Calculations on tetragonal AlV₂ (I4/mmm) with HSE yield an elastic Debye temperature θ_D of 623.8 K.
With GGA-PBEsol, we obtain for ZrAl3 (R-3m) an elastic Debye temperature θ_D of 539.4 K. In the lab, ZrAl3 (I4/mmm) shows a Debye temperature of 577 K (single crystal, 295 K, from elastic constants, ultrasonic velocities).
With HSE, we obtain for tetragonal NiPd₂Ti (P4/mmm) an elastic Debye temperature θ_D of 441.2 K.
With GGA-PBEsol, we obtain for monoclinic scandium niobate (ScNbO₄) (C2/c) an elastic Debye temperature θ_D of 495.6 K.
With GGA-PBEsol, we obtain for orthorhombic GaLa₂Ni₂ (Immm) an elastic Debye temperature θ_D of 228.4 K.
Calculations on monoclinic HfO₄Sn (P2/c) with r²SCAN yield an elastic Debye temperature θ_D of 376.8 K.
With GGA-PBEsol, we obtain for rhombohedral Cd₃Mg₂SeTe₄ (R3m) an elastic Debye temperature θ_D of 169.9 K.
With LDA, we obtain for rhombohedral MgO₆SnY₂ (R3̄) an elastic Debye temperature θ_D of 487.2 K.
With GGA-PBEsol, we obtain for BaSrAl2Ga2O8 (P-3) an elastic Debye temperature θ_D of 427.0 K.
Calculations on trigonal CdHfN₂ (P3m1) with HISS yield an elastic Debye temperature θ_D of 388.4 K.
With GGA-PBEsol, we obtain for rhombohedral Br₃SrTl (R3c) an elastic Debye temperature θ_D of 103.3 K.
With GGA-PBEsol, we obtain for orthorhombic C₄Hf₂TaV (Cmmm) an elastic Debye temperature θ_D of 612.8 K.
With GGA-PBEsol, we obtain for tetragonal Al₂SiZr (I4/mmm) an elastic Debye temperature θ_D of 556.9 K.
With GGA-PBEsol, we obtain for HfNbWAl9 (Fmm2) an elastic Debye temperature θ_D of 540.2 K.
Calculations on hexagonal HLaS (P6₃/mmc) with GGA-PBEsol yield an elastic Debye temperature θ_D of 411.5 K.
With GGA-PBEsol, we obtain for orthorhombic B₂NbTa (Pmc2₁) an elastic Debye temperature θ_D of 655.1 K.